Calculations on tetragonal Zr4FeCo (space group I422) with PBEsol+DMFT yield a max. long-lived d moment (PM state) of 0.221 μB, an instantaneous d-shell moment (maximum over sites) of 1.756 μB and a QP mass enhancement of 1.136.
With PBEsol, we obtain for monoclinic Ni2ZrTi (space group C2/m) (2/2 SL) an average nearest-neighbor distance around Ti (CN = 7) of 2.575 angstrom and an average nearest-neighbor distance around Zr (CN = 7) of 2.643 angstrom.
With PET-OMat-S (machine-learned potential), we obtain for monoclinic Fe3CoPd2 (space group P2/m) a K_0 of 160 GPa.
With LDA, we obtain for tetragonal MnCoN2 (space group P-4m2) (4/4 SL) a calculated E_gap of 0.0 eV.
Calculations on a sheet of NbS2H (parallel bilayer, S-on-S stacking) with HSE03 yield a calculated E_g^dir of 3.090 eV.
Calculations on monoclinic ScGaNb2O8 (space group P2) (1/1 SL) with r2SCAN yield an electron effective mass m* of 1.73 m0.
Calculations on tetragonal Fe2PtPdSi2 (space group P4mm) with rSCAN yield an electronic density of states near the Fermi level (within about 0.4 eV) of 0.467 states/eV per atom, a spin polarization near E_F of -68.35 % and a max. atomic spin moment m_s of 2.132 μB.
With r2SCAN, we obtain for monoclinic LaZrScSi (space group C2/m) (2/2 SL) an average nearest-neighbor distance around Zr (CN = 10) of 3.101 angstrom and an average nearest-neighbor distance around Sc (CN = 10) of 3.163 angstrom.
With r2SCAN, we obtain for trigonal Ti4AlGaO2 (space group P-3m1) (2/2 SL) a crystal density of 5.213 g/cm³, a mean distance to the closest neighbouring atom of 2.286 angstrom, a unit-cell parameter a of 2.899 angstrom, a length of lattice vector c of 28.02 angstrom, an average nearest-neighbor distance around Al (CN = 12) of 2.834 angstrom and an average nearest-neighbor distance around Ga (CN = 12) of 2.816 angstrom.
With HSE06, we obtain for monoclinic Co2Ni2In2BiSb (space group Pm) (1/1 SL) a calculated E_gap of 0.0 eV.
With HSE06, we obtain for cubic NaSrZnBi (space group F-43m) a volume of 30 Å³ per atom.
With RS-DDH, we obtain for Ba2ZnHgO4 (space group P21/m) (2 + 2 superlattice) an energy at which optical absorption first reaches 10 per micrometre of 5.571 eV, a reflectance R at λ = 589 nm of 7.707 %, an optical constant n at 589 nm of 1.769, a 589 nm extinction coefficient of 0.000, an optical constant n at 193 nm of 2.110 and a 193 nm extinction coefficient of 0.336.
With PBEsol, we obtain for monoclinic KRbGd2Se2S2 (space group P2/m) (1/1 SL) a volume of 28 Å³ per atom.
With r2SCAN+D3(BJ)-ATM, we obtain for ZrTiNb4Cd2 (space group Pmmm) (2 + 2 superlattice) a volume of 19 Å³ per atom.
Calculations on W2SiGe3 (space group Amm2) with r2SCAN yield an elastic-constant Debye temperature T_D of 510.3 K.
With r2SCAN, we obtain for Nb2NiRu (space group Pmma) (4 + 4 superlattice) an average nearest-neighbor distance around Ni (CN = 14) of 2.850 angstrom.
Calculations on cubic PdGa (space group Pm-3m) with r2SCAN yield a volume of 15 Å³ per atom. When PdGa (P213) is measured, the volume is 14.68 Å³/atom (295 K, diffraction).
Calculations on orthorhombic HfZrNi4Si4 (space group Cmmm) (1/1 SL) with WC yield an electronic density of states near the Fermi level (within about 0.4 eV) of 0.584 states/eV per atom.
With HSE12, we obtain for monoclinic Sc3BiSbTe (space group P2/m) (1/1 SL) a calculated E_gap of 0.0 eV.
Calculations on hexagonal Ti2MgZnGa2 (space group P-6m2) (1/1 SL) with PBEsol yield an E_f of -0.3 eV/atom.
With PBEsol, we obtain for YOs2 (space group Fd-3m) a volume of 18 Å³ per atom.
With TM, we obtain for Pt2Mg3Ag3 (space group R-3m) (1 + 1 superlattice) a reflectance R at λ = 589 nm of 60.18 %, an optical constant n at 589 nm of 2.087, a 589 nm extinction coefficient of 3.381, an optical constant n at 193 nm of 1.080 and a 193 nm extinction coefficient of 1.459.
Calculations on monoclinic CoNiSi2 (space group P2_1/m) (1/1 SL) with GFN1-xTB (tight binding) yield a volume of 13 Å³ per atom.
With v2-sregTM, we obtain for orthorhombic ScWFe (space group Imma) a magnetization M of 0.2 μ_B/atom.
With r2SCAN, we obtain for L12 FePt3 (space group Pm-3m) (remark: not the ground state) an E_f of -0.3 eV/atom. Experimentally, FePt3 (Pm-3m) has a formation enthalpy of -82.78 kJ/mol (high-temperature direct synthesis calorimetry).
With vdW-DF-cx, we obtain for hexagonal HfNbCSe (space group P-6m2) (remark: doubtful: it includes the strain energy of another functional's geometry) an E_f of -1.0 eV/atom.
With HSE06, we obtain for monoclinic In4TeS (space group Cm) (1/1 SL) an electronic density of states near the Fermi level (within about 0.4 eV) of 0.224 states/eV per atom.
With SevenNet-l3i5 (machine-learned potential), we obtain for Si2Ge2N4SO (space group Cm) (1 + 1 superlattice) an elastic-constant Debye temperature T_D of 563.1 K.
With PBEsol, we obtain for tetragonal Ti4CN (space group I-4m2) (1/1 SL) a volume of 13 Å³ per atom.
Calculations on rhombohedral Li2WS3 (space group R-3c) with LDA yield a calculated E_gap of 0.0 eV.
With r2SCAN, we obtain for rhombohedral Cd3MgSe4 (space group R3m) a reciprocal of the direction-averaged inverse hole effective mass of 0.320 m0.
With PBEsol, we obtain for φ-AgIn2 a volume of 22 Å³ per atom. In the lab, AgIn2 (I4/mcm) shows a volume of 22.17 Å³/atom (diffraction).